{"formula": "rocksalt ZrN", "sg": "Fm-3m, #225", "experiment": "volume 11.99 Å³/atom (diffraction)", "xc": "DFT (PBEsol)", "volume [Å³ per atom]": 11.8}
{"formula": "rutile-type WO2", "case": "-2.4% biaxial strain in the (001) plane", "xc": "PET-OMAD-S (machine-learned potential)", "energy relative to the unstrained cell [meV/atom]": 22.96, "mean in-plane stress, positive in tension [GPa]": -13.88}
{"formula": "rhombohedral Fe12DyC6", "sg": "R-3m, #166", "xc": "DFT (PBE)", "formation energy [eV per atom]": 0.01}
{"formula": "cubic BP", "case": "+2.4% biaxial strain in the (001) plane, other dimensions held", "experiment": "unstrained BP (zinc blende, F-43m): highest zone-centre phonon 794 cm⁻¹ (300 K, Raman scattering)", "xc": "DFT (PBE)", "remark": "without LO-TO splitting", "highest zone-center phonon frequency [cm⁻¹]": 764}
{"formula": "rhombohedral HfSi5N8", "sg": "R-3m, #166", "xc": "PET-OMat-S (machine-learned potential)", "elastic constant C44 [GPa]": 186.6, "Poisson's ratio (Hill average)": 0.191, "longitudinal speed of sound in a polycrystal [km/s]": 9.614, "transverse speed of sound in a polycrystal [km/s]": 5.940, "elastic Debye temperature [K]": 925.8}
{"formula": "rhombohedral ScSbSe2Te", "sg": "R3m, #160", "xc": "PET-OMat-S+D3(BJ) (machine-learned potential)", "elastic constant C44 [GPa]": 25.02, "Poisson's ratio (Hill average)": 0.265}
{"formula": "monoclinic Ag3Na2Cl5", "sg": "C2/m, #12", "case": "-1% biaxial strain in the (100) plane", "xc": "DFT (PBEsol)", "energy relative to the unstrained cell [meV/atom]": 0.591, "mean in-plane stress, positive in tension [GPa]": -0.457}
{"formula": "trigonal TiSe2", "sg": "P-3m1, #164", "case": "on the lattice of SnSe2", "xc": "PBE+D3(BJ)", "remark": "doubtful", "density of states within about 0.2 eV of the Fermi level [states/eV per atom]": 0.296}
{"formula": "GaS", "case": "two-dimensional crystal, +1.6% uniaxial strain in its plane, at right angles to a shortest lattice vector", "xc": "r2SCAN meta-GGA", "ionization potential [eV]": 6.47}
{"formula": "tetragonal CuIr", "sg": "P4/mmm, #123", "xc": "r2SCAN meta-GGA", "density of states within about 0.2 eV of the Fermi level [states/eV per atom]": 1.453, "mean Fermi velocity [10⁵ m/s]": 3.601}
{"formula": "trigonal BeCl2", "sg": "P-3m1, #164", "case": "+1.6% uniaxial strain along [1-100]", "experiment": "unstrained BeCl2 (α' (metastable, orthorhombic body-centred, SiS2 type), Ibam): density 1.899 g/cm³", "xc": "PBE+D3(BJ)", "lattice constant a [Å]": 3.265, "density [g/cm³]": 2.530, "mean distance to the nearest neighbour [Å]": 2.235, "shortest distance from Cl to its first shell of neighbours [Å]": 2.235, "longest distance from Cl to its first shell of neighbours [Å]": 2.293, "mean transverse strain [%]": -0.412}
{"formula": "monoclinic ordered TiSi0.625Ge0.375", "sg": "Pm, #6", "case": "-1% biaxial strain in the (001) plane", "xc": "DFT (PBEsol)", "longest distance from Si to its first shell of neighbours [Å]": 3.191, "strain normal to the (001) plane [%]": 1.350}
{"formula": "HfTaO4", "sg": "P-4m2", "xc": "r2SCAN meta-GGA", "density of states within about 0.2 eV of the Fermi level [states/eV per atom]": 0.691}
{"formula": "BiSbTe3", "case": "two-dimensional crystal, +0.5% biaxial strain in its plane", "xc": "DFT (PBE)", "electron affinity [eV]": 4.38}
{"formula": "hexagonal Ga2InP3", "sg": "P63mc, #186", "xc": "DFT (PBE)", "elastic constant C33 [GPa]": 155.8, "elastic constant C44 [GPa]": 34.10, "Poisson's ratio (Hill average)": 0.248, "Vickers hardness (empirical estimate) [GPa]": 6.243, "longitudinal speed of sound in a polycrystal [km/s]": 5.398, "transverse speed of sound in a polycrystal [km/s]": 3.124}
{"formula": "In2GaAsSb2", "sg": "C2/m", "case": "C2 order with 50% unlike pairs", "xc": "vdW-DF-cx", "density of states within about 0.4 eV of the Fermi level [states/eV per atom]": 0.526, "energy relative to the Imm2 order [meV/atom]": -4.716}
{"formula": "rhombohedral Ge2BiGaTe5", "sg": "R3m, #160", "xc": "PET-OMat-S (machine-learned potential)", "remark": "doubtful: it includes the strain energy of another functional's geometry", "formation energy [eV per atom]": -0.14}
{"formula": "rhombohedral GaIn2ScO6", "sg": "R3, #146", "xc": "TPSS", "mean electron effective mass [electron masses]": 0.27}
{"formula": "monoclinic ScYBN3", "sg": "C2/m, #12", "xc": "PET-MAD-S 1.6 (machine-learned potential)", "lowest optical phonon at the zone centre (negative if imaginary) [cm⁻¹]": -833.2}
{"formula": "orthorhombic Ni4Y2Ba2O11", "sg": "Cmmm, #65", "xc": "r2SCAN meta-GGA", "net magnetic moment [μB per atom]": 0.21}
{"formula": "orthorhombic ordered Mg0.5Zn0.5O", "sg": "Pmn21, #31", "case": "-2.4% uniaxial strain along [001], other dimensions held", "xc": "DFT (PBE)", "lowest optical phonon at the zone centre (negative if imaginary) [cm⁻¹]": 74.29}
{"formula": "RbNaH2O2", "sg": "Pm", "xc": "DFT (PBEsol)", "calculated smallest direct gap [eV]": 2.569}
{"formula": "orthorhombic ordered Al0.75In0.25P", "sg": "Amm2, #38", "case": "+1.5% uniaxial strain along [100]", "xc": "PET-OMat-S (machine-learned potential)", "energy relative to the unstrained cell [meV/atom]": 1.641, "uniaxial stress, positive in tension [GPa]": 1.574}
{"formula": "monoclinic ordered Al2S1.5Se1.5", "sg": "P2/m, #10", "xc": "PBE+D3(BJ)", "mean electron effective mass [electron masses]": 0.29}